Cr2VO5 (P21/c) | r2SCAN+U | theoretical E_gap 0.73 eV
Fe5N (C2/c) | r²SCAN | theoretical E_gap 0.00 eV
CsMn2TeF3 (I-4m2) | HSE06 | theoretical E_gap 3.78 eV
RbKBa5MgFe4W2O19 (P3m1) | HSE06 | theoretical E_gap 3.32 eV
zavaritskite (BiOF) | HSE06 | theoretical E_gap 4.51 eV [lab value: optical gap = 3.67 eV (from a Tauc plot for an indirect gap, at an unstated temperature, by diffuse reflectance, on a powder)]
NaZnBi6 (C2/m) | r²SCAN | theoretical E_gap 0.00 eV
ScGaO2 (R-3m) | HSE06 | theoretical E_gap 0.00 eV
HgZnF4 (I41/a) | GW (G0W0 from HSE06) | theoretical E_gap 5.81 eV
Cu9Mg8Fe3Sb4O27 (P1) | r2SCAN+U | theoretical E_gap 1.03 eV
MgCN2 (I-42d) | DD-RSH-CAM | theoretical E_gap 7.36 eV
Cu2ZnGeTe3S (Cm) | r2SCAN+rVV10 | theoretical E_gap 0.00 eV
GeTeS (I212121) | r2SCAN+rVV10 | theoretical E_gap 0.76 eV